Simulation summary

| Formula | Symmetry | Case | Theory | Remark | Result | measured |
|---|---|---|---|---|---|---|
| AlAs3In3N | P3m1 | - | DFT-r2SCAN | - | lattice constant a 4.042 Å; lattice constant c 13.33 Å; density 5.372 g/cm³; mean distance to the nearest neighbour 2.403 Å; longest distance from In to its first shell of neighbours 2.656 Å | - |
| Fe2MnPd5Pt2 | P4mm | - | DFT-PBEsol | - | lattice constant a 2.736 Å; lattice constant c 18.75 Å; density 12.88 g/cm³; mean distance to the nearest neighbour 2.642 Å; shortest distance from Fe to its first shell of neighbours 2.600 Å; longest distance from Fe to its first shell of neighbours 2.736 Å | - |
| B6Pu | P4/mmm | - | DFT-PBEsol | - | lattice constant a 4.075 Å; lattice constant c 4.077 Å; density 7.577 g/cm³; mean distance to the nearest neighbour 1.813 Å | B6Pu (Pm-3m): density 7.31 g/cm³ (X-ray) |
| C12H10Cl2HgN2O4 | P-1 | at 0.5 GPa | HSE06+D3 | - | lattice constant a 3.770 Å; lattice constant b 6.405 Å; lattice constant c 14.34 Å; density 2.542 g/cm³; mean distance to the nearest neighbour 1.270 Å; shortest distance from N to its first shell of neighbours 1.325 Å | C12H10Cl2HgN2O4 (P-1): a = 3.83, b = 6.563, c = 14.583 Å (single crystal, 298 K, single-crystal X-ray diffraction, on the paper's own axes) |
| Se6Te4Zr5 | P-3m1 | - | r2SCAN+rVV10 | - | lattice constant a 3.858 Å; lattice constant c 32.23 Å; density 5.757 g/cm³; mean distance to the nearest neighbour 2.762 Å; shortest distance from Se to its first shell of neighbours 2.677 Å; longest distance from Se to its first shell of neighbours 2.709 Å | - |
| C6N4 | P2_1/c | - | r2SCAN+D3(BJ) | - | lattice constant a 6.848 Å; lattice constant b 5.970 Å; lattice constant c 9.377 Å; density 1.435 g/cm³; mean distance to the nearest neighbour 1.200 Å; β of the conventional cell 129.3 ° | b = 6.214 Å (295 K, diffraction, on the paper's own axes) |
| As2BaZn2 | P-3m1 | +2% biaxial strain in the (0001) plane | DFT-r2SCAN | - | lattice constant a 4.368 Å; lattice constant c 7.510 Å; density 5.593 g/cm³; mean distance to the nearest neighbour 2.715 Å; shortest distance from Zn to its first shell of neighbours 2.568 Å; longest distance from Zn to its first shell of neighbours 2.611 Å | - |
| AsMg2P7 | P1 | - | DFT-HSE06 | - | lattice constant a 5.127 Å; lattice constant b 5.194 Å; lattice constant c 7.588 Å; density 2.828 g/cm³; mean distance to the nearest neighbour 2.274 Å; shortest distance from Mg to its first shell of neighbours 2.594 Å | - |
| AsC2Nb4Zn | P-6m2 | -0.75% biaxial strain in the (0001) plane | DFT-r2SCAN | - | lattice constant a 3.226 Å; lattice constant c 12.72 Å; density 7.761 g/cm³; mean distance to the nearest neighbour 2.329 Å; shortest distance from Nb to its first shell of neighbours 2.172 Å; longest distance from Nb to its first shell of neighbours 2.230 Å | - |
| Ge3Si2Sn3 | R3m | - | DFT-r2SCAN | - | lattice constant a 4.197 Å; lattice constant c 41.70 Å; density 4.937 g/cm³; mean distance to the nearest neighbour 2.553 Å | - |
| Co4CuIn | F-43m | spins parallel | DFT-PBEsol | - | lattice constant a 6.683 Å; density 9.214 g/cm³; mean distance to the nearest neighbour 2.492 Å | - |
| BaF4Mg | Cmcm | - | DFT-r2SCAN | - | lattice constant a 4.141 Å; lattice constant b 14.22 Å; lattice constant c 5.743 Å; density 4.666 g/cm³; mean distance to the nearest neighbour 2.071 Å | BaF4Mg (Cmc21): density 4.5 g/cm³ |
| Ba2FeCu3Ga10 | Cm | at 5 GPa | DFT-r2SCAN | - | lattice constant a 10.67 Å; lattice constant b 6.974 Å; lattice constant c 8.101 Å; density 7.244 g/cm³; mean distance to the nearest neighbour 2.485 Å; shortest distance from Cu to its first shell of neighbours 2.319 Å | - |
| O4TaTi | I-4m2 | - | DFT-r2SCAN | - | lattice constant a 3.911 Å; lattice constant c 9.851 Å; density 6.455 g/cm³; mean distance to the nearest neighbour 1.992 Å; shortest distance from Ta to its first shell of neighbours 1.985 Å; longest distance from Ta to its first shell of neighbours 1.993 Å | - |
| In4AlAs3Sb2 | Imm2 | - | DFT-r2SCAN | - | lattice constant a 4.382 Å; lattice constant b 4.401 Å; lattice constant c 30.96 Å; density 5.309 g/cm³; mean distance to the nearest neighbour 2.661 Å | - |
| CsCl-type RuV | - | at 4 GPa | DFT-r2SCAN | - | lattice constant a 2.972 Å; density 9.615 g/cm³; mean distance to the nearest neighbour 2.574 Å; shortest distance from V to its first shell of neighbours 2.574 Å; longest distance from V to its first shell of neighbours 2.574 Å; change in volume -1.422 % | RuV (Pm-3m) at ambient pressure: a = 3.003 Å (polycrystal, X-ray diffraction) |
| Ag2CuIn2 | C2/m | - | DFT-r2SCAN | - | lattice constant a 10.90 Å; lattice constant b 3.029 Å; lattice constant c 7.245 Å; density 9.029 g/cm³; mean distance to the nearest neighbour 2.692 Å; β of the conventional cell 128.5 ° | - |
| GaLa2Te | Cmcm | - | DFT-r2SCAN | - | lattice constant a 4.655 Å; lattice constant b 24.51 Å; lattice constant c 4.429 Å; density 6.244 g/cm³; mean distance to the nearest neighbour 3.117 Å; shortest distance from Ga to another atom 2.803 Å | - |
| Co5Ir3Rh | Imm2 | - | DFT-PBEsol | doubtful | lattice constant a 3.588 Å; lattice constant b 7.810 Å; lattice constant c 7.632 Å; density 15.13 g/cm³; mean distance to the nearest neighbour 2.508 Å | - |
| F6MoTl | R-3 | - | DFT-PBEsol | - | lattice constant a 6.141 Å; density 3.842 g/cm³; mean distance to the nearest neighbour 1.999 Å | a = 7.631 Å (powder XRD) |
| Ba2FeGaO5 | Ima2 | - | PBE+U | - | lattice constant a 15.69 Å; lattice constant b 5.949 Å; lattice constant c 5.825 Å | - |
| rhombohedral S | - | at 2 GPa | HSE06+D3 | - | lattice constant a 10.50 Å; lattice constant c 4.087 Å; density 2.456 g/cm³; mean distance to the nearest neighbour 2.040 Å; shortest distance from S to its first shell of neighbours 2.040 Å; longest distance from S to its first shell of neighbours 2.040 Å | S (epsilon rhombohedral (S6 rings), R-3) at ambient pressure: density 2.14 g/cm³; S (rhombohedral S6, R-3) at ambient pressure: a = 10.818, c = 4.28 Å (hexagonal axes) |
| PbSe2 | Pbcn | - | DFT-r2SCAN | - | lattice constant a 5.352 Å; lattice constant b 8.456 Å; lattice constant c 8.271 Å; density 6.479 g/cm³; mean distance to the nearest neighbour 2.620 Å | - |
| UCo4Sn | F-43m | - | DFT-PBEsol | - | lattice constant a 6.859 Å; density 12.20 g/cm³; mean distance to the nearest neighbour 2.542 Å | - |
| Cu2S4SiZn | Pmn2_1 | - | DFT-HSE06 | - | lattice constant a 7.348 Å; lattice constant b 6.474 Å; lattice constant c 6.147 Å; density 3.962 g/cm³; mean distance to the nearest neighbour 2.202 Å; shortest distance from Zn to its first shell of neighbours 2.329 Å | a = 7.437, b = 6.4, c = 6.139 Å (single crystal, 296 K, single-crystal X-ray diffraction, on the paper's own axes), density 3.94 g/cm³ (orthorhombic wurtz-stannite, observed) |
| HfMoS2Te2 | P-6m2 | - | rev-vdW-DF2 | - | lattice constant a 3.522 Å; lattice constant c 13.02 Å; density 7.051 g/cm³; mean distance to the nearest neighbour 2.648 Å | - |
| AgCo2Ni5 | P2 | +1.5% biaxial strain in the (001) plane | DFT-r2SCAN | - | lattice constant a 4.365 Å; lattice constant b 5.234 Å; lattice constant c 4.295 Å; density 9.230 g/cm³; mean distance to the nearest neighbour 2.468 Å; shortest distance from Ag to its first shell of neighbours 2.551 Å | - |
| Li2Nb2SeTe3 | P3m1 | at 4 GPa | DFT-PBEsol | - | lattice constant a 3.589 Å; lattice constant c 14.14 Å; density 6.965 g/cm³; mean distance to the nearest neighbour 2.691 Å; mean distance from the Nb site to its 6 nearest neighbours 2.712 Å | - |
| Al6Cu | I4/mmm | - | DFT-r2SCAN | - | lattice constant a 2.811 Å; lattice constant c 26.77 Å; density 3.539 g/cm³; mean distance to the nearest neighbour 2.712 Å; shortest distance from Cu to its first shell of neighbours 2.589 Å; longest distance from Cu to its first shell of neighbours 2.811 Å | - |
| GeSi7C2 | Imm2 | - | DFT-r2SCAN | - | lattice constant a 3.501 Å; lattice constant b 18.22 Å; lattice constant c 4.945 Å; density 3.087 g/cm³; mean distance to the nearest neighbour 2.081 Å; shortest distance from Ge to its first shell of neighbours 2.306 Å | - |
| CoHfMnPt | Pmmm | -1% biaxial strain in the (001) plane | DFT-PBEsol | - | lattice constant a 3.624 Å; lattice constant b 3.829 Å; lattice constant c 4.087 Å; density 14.27 g/cm³; mean distance to the nearest neighbour 2.636 Å; shortest distance from Mn to its first shell of neighbours 2.636 Å | - |
| C13H12N2O2 | P-1 | at 2 GPa | rVV10 | - | lattice constant a 6.129 Å; lattice constant b 8.237 Å; lattice constant c 10.63 Å; density 1.603 g/cm³; mean distance to the nearest neighbour 1.157 Å; shortest distance from H to its first shell of neighbours 1.086 Å | C13H12N2O2 (P-1): a = 6.737, b = 9.515, c = 10.495 Å (single crystal, 298 K, single-crystal X-ray diffraction, on the paper's own axes) |